Computed values

* BiTeCl [P63mc], +1% biaxial strain in the (0001) plane: PBE+D3(BJ) length of lattice vector a 4.287 angstrom, cell length c 12.31 angstrom, density ρ 6.306 g cm⁻³, mean NN distance 2.996 angstrom, minimum first-shell coordination distance d_min of Bi 2.981 angstrom, distance from Bi to its farthest first-shell neighbor 3.027 angstrom; vs experiment: BiTeCl (hexagonal layered low-pressure phase, P63mc): a = 4.245, c = 12.399 Å (single crystal, single-crystal XRD)
* stannite-type Cu2CdSnSe4, -0.8% biaxial strain parallel to (001): r2SCAN meta-GGA lowest zone-center optical phonon frequency (negative if imaginary) 47.62 cm-1
* Ni9GaAl2 [P4/mmm]: DFT (PBE) (remark: doubtful) near-Fermi-level density of states (DOS, window half-width ≈ 0.4 eV) 0.832 states/eV per atom, spin polarization ratio near the Fermi energy -31.13 %
* As2O3 [P-3m1]: DFT (PBEsol) V/N 11.4 Å³/atom; vs experiment: As2O3 (P21/c): volume 15.30 Å³/atom (diffraction)
* Ni2GeSi [P21/m], -2% biaxial strain parallel to (001): DFT-LDA near-Fermi-level density of states (DOS, window half-width ≈ 0.4 eV) 0.297 states/eV per atom, strain energy per atom 9.796 meV/atom, average of the two in-plane principal stresses (tension taken as positive) -6.188 GPa
* Zr4AlInN2 [P-6m2], on the lattice of Ti4AlInN2: DFT-LDA near-Fermi-level density of states (DOS, window half-width ≈ 0.2 eV) 0.316 states/eV per atom
* WZrS2Te2 [Pm]: r²SCAN+rVV10 near-Fermi-level density of states (DOS, window half-width ≈ 0.4 eV) 0.283 states/eV per atom
* SnSi3O8 [Immm]: rigid-ion Morse (force field) lowest zone-center optical phonon frequency (negative if imaginary) -207.2 cm-1
* K2BaGeO4 [I-4], at 6 GPa: HSE06@PBE calculated Eg^dir 5.196 eV
* ZnSnBr6, 2D slab, isotropic in-plane strain of +4%: RPBE+D3 (remark: doubtful: the differences between the cells may be largely numerical noise or rounding) electron effective mass 1.27 m0
* RuIr2NbO8 [Cmmm]: DFT (PBEsol) length of lattice vector a 6.433 angstrom, cell parameter along the b axis 6.554 angstrom, cell length c 6.133 angstrom, density ρ 9.072 g cm⁻³, mean NN distance 1.964 angstrom
* ZrCo3B4 [P63/m]: DFT (PBE) largest local spin magnetic moment μ_spin 0.000 Bohr magnetons
* PbBr2 [Cmce]: GW (G0W0@PBE) (remark: doubtful: a label or description may not fit the structure that was computed) calculated energy band gap 3.66 eV; vs experiment: PbBr2 (Pnma): optical gap 3.97 eV (8 K, polarized reflectance)
* HfTi6N7 [C2/m], under uniaxial strain of -0.8% in the [001] direction: r2SCAN meta-GGA near-Fermi-level density of states (DOS, window half-width ≈ 0.4 eV) 0.393 states/eV per atom, strain energy per atom 0.894 meV/atom, uniaxial stress σ (positive in tension) -3.377 GPa
* SnSb2Se2Te2 [R-3m]: r2SCAN meta-GGA length of lattice vector a 4.257 angstrom, cell length c 38.29 angstrom, density ρ 6.428 g cm⁻³, mean NN distance 2.970 angstrom, minimum first-shell coordination distance d_min of Sb 2.996 angstrom, distance from Sb to its farthest first-shell neighbor 3.203 angstrom
* AlSb: RPBE V/N 31.0 Å³/atom; vs experiment: volume 28.86 Å³/atom (diffraction)
* BiSbS3, 2D slab: PBEsol+D3(BJ) electron effective mass 0.15 m0
* Ga3AlO6 [R3], +1.5% biaxial strain parallel to (0001): DFT (PBE) electron effective mass 0.25 m0
* Fe2RhCoAl4 [P4/mmm]: RPBE spin polarization ratio near the Fermi energy -66.87 %, largest local spin magnetic moment μ_spin 0.792 Bohr magnetons
* Sb4Se3Te3, 2D slab, uniaxially strained by +1.5% along a shortest lattice vector: DFT (PBEsol) E_vac − E_VBM 5.29 eV
* La2ScAlO6 [P4/mmm], at 8 GPa: DFT (PBE) directionally averaged hole effective mass (harmonic mean) 0.753 m0
* Ge5Si2C [P3m1], +1.5% uniaxial strain along [11-20]: DFT (PBEsol) average transverse strain -0.331 %
* CsCl-type CoSi [Pm-3m]: DFT-LDA (remark: doubtful: it includes the strain energy of another functional's geometry) energy difference ΔE with respect to the P213 phase 223.1 meV/atom
* Cd4S2SeTe [Cm], -3% biaxial (001) strain at constant perpendicular cell length: PET-OMat-S (machine-learned potential) strain energy per atom 17.60 meV/atom, average of the two in-plane principal stresses (tension taken as positive) -3.413 GPa
* CuPt-ordered InGaSb2 [R3m], under uniaxial strain of -2.4% in the [0001] direction: SevenNet-0 (machine-learned potential) strain energy per atom 2.398 meV/atom, uniaxial stress σ (positive in tension) -0.965 GPa
* K2La2Si3O10 [I4/mmm]: PBE0 calculated energy band gap 5.06 eV
* LiZnF3 [Pm-3m]: GW (G0W0@LDA) calculated Eg^dir 3.076 eV
* WC-type TaC: DFT-LDA density ρ 14.44 g cm⁻³, mean NN distance 2.242 angstrom, length of lattice vector a 3.003 angstrom, cell length c 2.842 angstrom, shortest interatomic distance involving Ta 2.242 angstrom; vs experiment: TaC (Fm-3m): density 14.48 g/cm³ (theoretical (fully dense))
* CaF2-type NiSi2: LDA+SOC N(EF) 0.288 states/eV per atom, Fermi velocity averaged over the Fermi surface 6.707 10⁵ m/s
* IrCo3 [Pm-3m]: DFT (PBE) magnetic moment per atom 1.33 μB/atom
* PdPt3SiGe3 [Pm]: SevenNet-0 (machine-learned potential) lowest zone-center optical phonon frequency (negative if imaginary) 17.61 cm-1
* Al8Te2Se3S3 [Cm]: DFT-LDA directionally averaged hole effective mass (harmonic mean) 0.660 m0